First-principles data

| Formula | Symmetry | Case | Method | Remark | Atomic volume [Å³/atom] | lab value |
|---|---|---|---|---|---|---|
| alpha-AuTi | - | under uniaxial strain of +0.8% in the [001] direction | rev-vdW-DF2 | - | 16.8 | unstrained AuTi (Pm-3m): volume 17.23 Å³/atom (diffraction) |
| Al3CuNiLiY3 | P-6 | - | optB86b-vdW | - | 19.2 | - |
| zinc-blende CdSe | F-43m | - | N12 | - | 28.5 | CdSe (P63mc): volume 28.05 Å³/atom (diffraction) |
| Al4Ti2Hf | I4/mmm | - | PET-MAD-S 1.6 (machine-learned potential) | - | 16.9 | - |
| MgAg2SnS4 | P-42m | - | r²SCAN | - | 23.8 | - |
| CoPtNi2 | P4/mmm | - | HSE06 | doubtful: the cell isn't fully relaxed | 12.7 | - |
| CdS | Pmmn | - | Stillinger-Weber (force field) | - | 29.3 | CdS (F-43m): volume 24.81 Å³/atom (diffraction) |
| OsSrNa2O6 | Fm-3m | - | r²SCAN | - | 15.3 | - |
| zinc-blende AlP | F-43m | - | GFN1-xTB (tight binding) | - | 21.5 | - |
| CuAlSiO4 | Imma | - | mBEEF | - | 9.2 | - |
| ZnPbMg2Se4 | I-42m | - | B1WC | - | 27.5 | - |
| ScTiIr | P-62m | - | LDA | - | 17.1 | - |
| SnNiAg2S4 | Fmm2 | - | PET-OMat-S (machine-learned potential) | - | 22.4 | - |
| CaH4O2BrCl | Imm2 | - | HSE06 | - | 18.3 | - |
| Hf2SSeTe2 | Pm | - | r²SCAN+D3(BJ) | - | 27.3 | - |
| MgCs2IBr3 | Immm | - | r²SCAN | - | 40.2 | - |
| In3PAs2 | Imm2 | - | optB86b-vdW | - | 27.9 | - |
| Y3Zn2Ga | P-3m1 | - | LDA | - | 21.1 | - |
| LaNiO2 | P4/mmm | -2.4% biaxial strain in the (001) plane | HSEsol | doubtful | 12.3 | - |
| AuS2Cl | C222_1 | - | LDA | doubtful: it relaxed to a cell whose proportions differ from the given one's by over 8% | 21.8 | - |
| TaF4 | Fmmm | - | r²SCAN+rVV10 | - | 12.8 | - |
| A15 V3Ir | Pm-3n | -1.5% uniaxial strain along [001] | r²SCAN+SOC | - | 13.3 | unstrained V3Ir (Pm-3n): volume 13.70 Å³/atom (diffraction) |
| N2Te3O | Cc | - | r²SCAN+D3(BJ) | - | 20.1 | - |
| TiZrHfN2 | R3m | - | MS0 | - | 13.2 | - |
| AlGaAs2 | Pmc2_1 | - | GFN1-xTB (tight binding) | - | 22.8 | - |
| Al2Pt5Sc | I4/mmm | - | PET-OMat-S (machine-learned potential) | - | 15.4 | - |
| KHClI | Pm | - | PBEsol+D3(BJ) | - | 32.4 | - |
| TiBaP2S8 | P-3 | +4.5% (0001) biaxial strain | GGA-PBEsol | - | 22.4 | - |
| Zn3BeSe4 | P-43m | - | GGA-PBEsol | - | 20.9 | - |
| Ga2BaGe2 | I4/mmm | - | HSE06 | - | 23.6 | - |
| VCrW | Fmm2 | - | HSE06 | - | 13.3 | - |
| CdHgS2 | R3m | at 6 GPa | PET-OMat-S (machine-learned potential) | - | 24.2 | - |